Computed values

We ran PBEsol on ilmenite-type magnesium metasilicate (+1% uniaxial strain along [0001]) and found that its volume is 8.9 Å³/atom. Experiment gives unstrained MgSiO3 (R-3) a volume of 8.75 Å³/atom (diffraction).

When gallium(III) arsenide (-1% biaxial strain in the (110) plane) is calculated with PBEsol, the volume is 22.4 Å³/atom. In experiments on unstrained GaAs (F-43m), the volume is 22.59 Å³/atom (diffraction).

We ran LDA on 1T-platinum diselenide (P3̄m1) (at 1.5 GPa) and found that its volume is 18.9 Å³/atom. In the lab, PtSe2 (P-3m1) at ambient pressure shows a volume of 20.18 Å³/atom (diffraction).

We ran PBE on rhombohedral Bi (R-3m) and found that its volume is 36.8 Å³/atom. In experiments on it, the volume is 35.39 Å³/atom (diffraction).

When tetragonal MgLaScO₄ (I4mm) (at 2 GPa) is calculated with PBEsol, the volume is 11.9 Å³/atom.

When orthorhombic CuZnS₂ (Pmc2₁) (-1.5% uniaxial strain along [100]) is calculated with PET-OMAD-S (machine-learned potential), the volume is 17.9 Å³/atom.

We ran r²SCAN on perovskite cadmium metastannate (+2.25% uniaxial strain along [010]) and found that its volume is 12.3 Å³/atom.

When trigonal Zr₈Mo₄CN₃ (P3̄m1) is calculated with PET-OMAD-S (machine-learned potential), the volume is 15.6 Å³/atom.

When trigonal TaNbC (P3m1) (-3% biaxial strain in the (11-20) plane) is calculated with SevenNet-l3i5 (machine-learned potential), the volume is 13.8 Å³/atom.

We ran PET-OMat-S (machine-learned potential) on rhombohedral Fe₃GaBi (R3̄m) (-0.8% biaxial strain in the (0001) plane) and found that its volume is 15.4 Å³/atom.

When hexagonal WReSe₄ (P6̄m2) is calculated with PBE+D3(BJ), the volume is 19.6 Å³/atom.

When cubic scandium monotelluride (Fm3̄m) is calculated with PBEsol, the volume is 24.4 Å³/atom. When ScTe (P63/mmc) is measured, the volume is 24.71 Å³/atom (293 K, diffraction).

We ran PET-OMAD-S (machine-learned potential) on trigonal AsAlNSb (P3m1) and found that its volume is 20.5 Å³/atom.

When hexagonal CaCuP (P6₃/mmc) is calculated with LDA, the volume is 17.3 Å³/atom.

When VWN2 (Pmm2) (-2.4% uniaxial strain along [001]) is calculated with PET-OMat-S (machine-learned potential), the volume is 9.4 Å³/atom.

We ran PBE on rock-salt vanadium monocarbide (Fm3̄m) and found that its volume is 9.1 Å³/atom. In the lab, it shows a volume of 9.14 Å³/atom (diffraction).

When orthorhombic YSc₃AlN₅ (Imm2) is calculated with MACE-MPA-0 (machine-learned potential), the volume is 11.6 Å³/atom.

When Ge3SSeTe (Cm) is calculated with PET-OMAD-S (machine-learned potential), the volume is 23.1 Å³/atom.

We ran rev-vdW-DF2 on cubic antimony(III) oxide (Fd3̄m) and found that its volume is 17.1 Å³/atom. When it is measured, the volume is 17.17 Å³/atom (diffraction).

When rhombohedral ordered AlSe₀.₅S₀.₅ (R3m) (at 6 GPa) is calculated with PET-OMat-S+D3(BJ) (machine-learned potential), the volume is 20.3 Å³/atom.

When orthorhombic Pt₃Zn₃Sn₂ (Pmm2) (-1.6% uniaxial strain along [100]) is calculated with PBEsol, the volume is 17.0 Å³/atom.

We ran r²SCAN on tetragonal distrontium iridium tetroxide (I4/mmm) (at 3 GPa) and found that its volume is 13.7 Å³/atom. In experiments on Sr2IrO4 (I41/acd) at ambient pressure, the volume is 13.89 Å³/atom (diffraction).

When half-Heusler ScNiBi (F-43m) is calculated with LDA, the volume is 19.0 Å³/atom.

We ran PBE+U on tetragonal EuCu₂Sb₂ (P4/nmm) and found that its volume is 22.7 Å³/atom.

We ran MACE-MPA-0 (machine-learned potential) on rhombohedral SrSc₂SnO₆ (R32) and found that its volume is 13.4 Å³/atom.

We ran optB88-vdW on monoclinic Ta₂W₂S₅Se₃ (Cm) (+4.5% biaxial strain in the (100) plane) and found that its volume is 21.9 Å³/atom.

When CaC2-type barium acetylide is calculated with PBEsol, the volume is 22.2 Å³/atom.

When trigonal ordered Mg₀.₂₅Cd₀.₇₅S (P3m1) is calculated with PBE, the volume is 25.3 Å³/atom.

We ran PBE on cubic lead hafnate (Pm3̄m) and found that its volume is 14.5 Å³/atom. Experimentally, PbHfO3 (Pbam) has a volume of 14.10 Å³/atom (100 K, diffraction).

When monoclinic SnReSe₄ (P2/m) (at 1 GPa) is calculated with rev-vdW-DF2, the volume is 22.4 Å³/atom.

When hexagonal In₂GaAlS₆ (P6̄m2) (at 3 GPa) is calculated with PET-MAD-S 1.6+D3(BJ) (machine-learned potential), the volume is 20.0 Å³/atom.

We ran MACE-MPA-0 (machine-learned potential) on MgZnS2 (Cm) and found that its volume is 21.7 Å³/atom.